Computed values

Formula & Space group & Case & experimental value & Functional & Remark & Result \\
\hline
polar orthorhombic Hf0.5Zr0.5O2 (space group 29) with a cation-site Ti fraction of 12.5% & - & stress-free, one quasi-random Hf14Zr14Ti4O64 cell & - & PBEsol & not checked against measurements & lattice constant a 5.225 Å; b 4.992 Å; lattice constant c 5.029 Å \\
polar orthorhombic Hf0.5Zr0.5O2 (space group 29) with cation-site Lu at 6.25% and compensating O vacancies on 1.56% of the O sublattice & - & (111) film at +2% biaxial strain, one quasi-random Hf15Zr15Lu2O63 cell & - & LDA & not checked against measurements & lattice constant a 5.239 Å; b 5.048 Å; lattice constant c 5.072 Å \\
D022 TiAl3 & - & - & a = 3.848, c = 8.596 Å & PBEsol & - & a 3.816 Å; lattice parameter c 8.550 Å \\
Ruddlesden-Popper Sr2TiO4 & - & (001) film at +0.5% biaxial strain, space group I4/mmm, the ideal Ruddlesden-Popper cell's axes a ≤ b & - & PBEsol & not checked against measurements & a 3.891 Å; lattice constant b 3.891 Å; lattice parameter c 12.457 Å; formula-unit volume 94.32 Å³; mean angle subtended at a shared anion by adjacent octahedral cations 180.0 degrees \\
anatase TiO2/SnO2 (001) superlattice & - & 1 and 1 cation planes in turn, stress-free, space group I-4m2, the ideal anatase cell's axes a ≤ b & - & LDA & not checked against measurements & a 3.811 Å; lattice constant b 3.811 Å; lattice parameter c 10.208 Å; formula-unit volume 37.06 Å³ \\
YRh2 & Fd-3m & - & a = 7.459 Å (diffraction) & r²SCAN & - & a 7.499 Å \\
Sr and Hf co-doped wurtzite GaN (12.5% and 12.5% of cation sites, respectively) & - & stress-free, one quasi-random Ga36Sr6Hf6N48 cell & - & HSE06 & not checked against measurements & lattice constant a 3.339 Å; lattice constant c 5.319 Å \\
polar orthorhombic HfO2 (space group 29) with cation-site Y at 6.25% and compensating O vacancies on 1.56% of the O sublattice & - & (001) film at +3% biaxial strain, one quasi-random Hf30Y2O63 cell & - & PBEsol & not checked against measurements & lattice constant a 5.398 Å; b 5.184 Å; lattice constant c 4.988 Å \\
wurtzite-structure ZnS & - & stress-free & - & r2SCAN+rVV10 & - & lattice constant a 3.791 Å; lattice constant c 6.226 Å \\
wurtzite GaN with 16.7% Y on the cation sublattice & - & (0001) film at -2% biaxial strain, one quasi-random Ga40Y8N48 cell & - & PBEsol & not checked against measurements & lattice constant a 3.222 Å; lattice constant c 5.336 Å \\
Hf0.5Zr0.5O2 (polar orthorhombic, No. 29) doped with In and Ta on 3.12% and 3.12% of the cation sites respectively & - & stress-free, one quasi-random Hf15Zr15InTaO64 cell & - & r2SCAN+rVV10 & not checked against measurements & lattice constant a 5.250 Å; b 5.037 Å; lattice constant c 5.063 Å \\
cation-deficient wurtzite AlN with 6.25% of cation sites vacant to compensate Zr on 18.8% of cation sites & - & stress-free, one quasi-random Al36Zr9N48 cell & - & PBEsol & not checked against measurements & lattice constant a 3.230 Å; lattice constant c 4.950 Å \\
rutile-type TiO2 with 2 substitutional Nd on the Ti sublattice and 1 vacancy on the O sublattice per 16-formula-unit cell & - & lowest arrangement found, stress-free, space group P1, the ideal rutile cell's axes a ≤ b & - & LDA & not checked against measurements; the rutile cell is partly reconstructed; the rutile cell can't hold a distortion that may lower it & a 4.573 Å; lattice constant b 4.657 Å; lattice parameter c 3.052 Å; formula-unit volume 32.45 Å³; largest cell-angle deviation Δθ_max from 90° 3.3 degrees \\
Sr and Ge co-doped wurtzite AlN (8.33% and 8.33% of cation sites, respectively) & - & stress-free, one quasi-random Al40Sr4Ge4N48 cell & - & HSE06 & not checked against measurements & lattice constant a 3.172 Å; lattice constant c 5.095 Å \\
scandium-doped wurtzite GaN, 50% of cation sites, column-ordered along the c direction & - & stress-free, Ga24Sc24N48 cell & - & HSE06 & - & lattice constant a 3.376 Å; lattice constant c 5.157 Å \\
zinc-blende GaAs & - & - & a = 5.653 Å (zincblende, 300 K) & r²SCAN & - & a 5.672 Å \\
polar orthorhombic HfO2 whose cation sites are 6.25% Y and 6.25% Gd, with 3.12% of the O sites vacant to compensate & - & stress-free, one quasi-random Hf28Y2Gd2O62 cell & - & LDA & not checked against measurements & lattice constant a 5.195 Å; b 5.019 Å; lattice constant c 5.066 Å \\
Ga and Lu co-doped wurtzite AlN (16.7% and 16.7% of cation sites, respectively) & - & stress-free, one quasi-random Al32Ga8Lu8N48 cell & - & r2SCAN+rVV10 & not checked against measurements & lattice constant a 3.218 Å; lattice constant c 5.090 Å \\
Al-doped layered hexagonal Ga0.75Sc0.25N (50% of cation sites, layers held flat) & - & stress-free, one quasi-random Al24Sc12Ga12N48 cell & - & LDA & - & lattice constant a 3.381 Å; lattice constant c 4.297 Å \\
half-Heusler BiNiMg & - & - & a = 6.15 Å (C1) & RPBE & - & a 6.3455 Å \\
rock-salt AlN with 12.5% Zr substitution and 4.17% compensating cation vacancies (both per cation site) & - & stress-free, one quasi-random Al40Zr6N48 cell & - & r2SCAN+rVV10 & not checked against measurements & lattice constant a 4.136 Å \\
anatase TiO2/SnO2 (001) superlattice & - & 3 and 1 cation planes in turn, stress-free, space group P-4m2, the ideal anatase cell's axes a ≤ b & - & PBEsol & not checked against measurements & a 3.806 Å; lattice constant b 3.806 Å; lattice parameter c 9.914 Å; formula-unit volume 35.90 Å³ \\
cation-deficient wurtzite Al0.67Sc0.33N with 6.25% of cation sites vacant to compensate Hf on 18.8% of cation sites & - & stress-free, one quasi-random Al20Sc16Hf9N48 cell & - & HSE06 & not checked against measurements & lattice constant a 3.488 Å; lattice constant c 4.569 Å \\
Ge & Fd-3m & under a constant hydrostatic pressure of 8 GPa & - & PBEsol & - & a 5.499 Å \\